Calculated properties

Compound & Space group & System & Theory & n(589 nm) with excitonic effects & observed \\
\hline
beta-Si3N4 & P63/m & +2% uniaxial strain along [0001], other dimensions held & HSE06+BSE & 2.100 & unstrained Si3N4 (β, P63/m): refractive index = 2.05 (at 589 nm, in the basal plane) \\
tetragonal silicon disulfide & - & under biaxial strain of +1.6% in the (100) plane & HSE06+BSE & 2.489 & - \\
GaAl2N3 & P4/nmm & - & HSE06+BSE & 2.349 & GaAl2N3 (alloy, P63mc): refractive index = 2.211 (film, along c, prism coupling at 632.8 nm) \\
pyrite-type SiN₂ & - & +1% [111] uniaxial strain & HSE06+BSE & 2.328 & - \\
KYO₂ & No. 194 & - & HSE06+BSE & 1.976 & - \\
Al₄GaN₅ & No. 71 & - & HSE06+BSE & 2.346 & - \\
Na₂ZnSiS₄ & No. 82 & lattice fixed to that of Na₂ZnSiSe₄ & HSE06+BSE & 2.333 & - \\
Bi₄Al₃GaO₁₂ & No. 2 & - & HSE06+BSE & 2.663 & - \\
alpha-calcium fluoride & - & - & G0W0+BSE & 1.518 & refractive index = 1.431 (fluorite, at 760.8 nm, 293 K) \\
InAlO₃ & No. 148 & - & HSE06+BSE & 2.073 & - \\
Sc₃AlN₄ & No. 38 & - & HSE06+BSE & 2.511 & - \\
Ba₃SSe₂ & No. 164 & lattice fixed to that of Pb₃SSe₂ & G0W0+BSE & 2.539 & - \\
zinc-blende aluminum nitride & - & under biaxial strain of +1.5% in the (001) plane & HSE06+BSE & 2.294 & unstrained AlN (P63mc): refractive index = 2.2 \\
Na₂Mg₂Si₂O₇ & No. 162 & - & HSE06+BSE & 1.762 & Na2Mg2Si2O7 (phase not stated): refractive index = 1.654 (at 589 nm, greatest principal value) \\
Mg₂Zn₃O₅ & No. 139 & under biaxial strain of +2% in the (001) plane & HSE06+BSE & 2.036 & - \\
SrCa₂Cd₃O₆ & No. 12 & - & HSE06+BSE & 2.256 & - \\
BeMg₃SeTeS₂ & No. 8 & -1.6% [010] uniaxial strain & HSE06+BSE & 2.501 & - \\
Mg₃CdSe₄ & No. 215 & - & HSE06+BSE & 2.551 & - \\
aluminum antimonate & No. 65 & lattice fixed to that of AlAsO₄ & HSE06+BSE & 1.853 & - \\
InAl₂N₃ & No. 44 & - & HSE06+BSE & 2.407 & - \\
cadmium metaborate & No. 66 & -1.6% [100] uniaxial strain & HSE06+BSE & 1.878 & - \\
strontium orthogermanate & No. 139 & under biaxial strain of +2% in the (001) plane & HSE06+BSE & 2.052 & - \\
Li₂PtH₄ & No. 139 & - & HSE06+BSE & 2.508 & - \\
MgBi₂HfO₆ & No. 146 & +3% [112̄0]/[0001] shear strain & HSE06+BSE & 2.487 & - \\
Ba₂SrCl₆ & No. 189 & +3% [11̄00]/[0001] shear strain & HSE06+BSE & 1.963 & - \\
chalcopyrite beryllium silicon nitride & No. 122 & under biaxial strain of +0.75% in the (100) plane & HSE06+BSE & 2.180 & - \\
GaAl₂P₃ & No. 156 & -0.8% [0001] uniaxial strain & HSE06+BSE & 3.270 & - \\
cubic BAs & F-43m & -2% uniaxial strain along [001] & G0W0+BSE & 3.355 & unstrained BAs (zincblende, F-43m): refractive index = 3.29 (298 K) \\
Ba₂HFI₂ & No. 115 & - & HSE06+BSE & 2.256 & - \\
Ba₂Ga₂O₅ & No. 12 & lattice fixed to that of Ba₂In₂O₅ & HSE06+BSE & 2.196 & - \\
MgZn₃S₂Se₂ & No. 6 & - & HSE06+BSE & 2.612 & - \\
rock-salt strontium oxide & - & -2.4% [111] uniaxial strain & HSE06+BSE & 2.078 & unstrained SrO (Fm-3m): refractive index = 1.802 (long-wavelength limit, n infinity) \\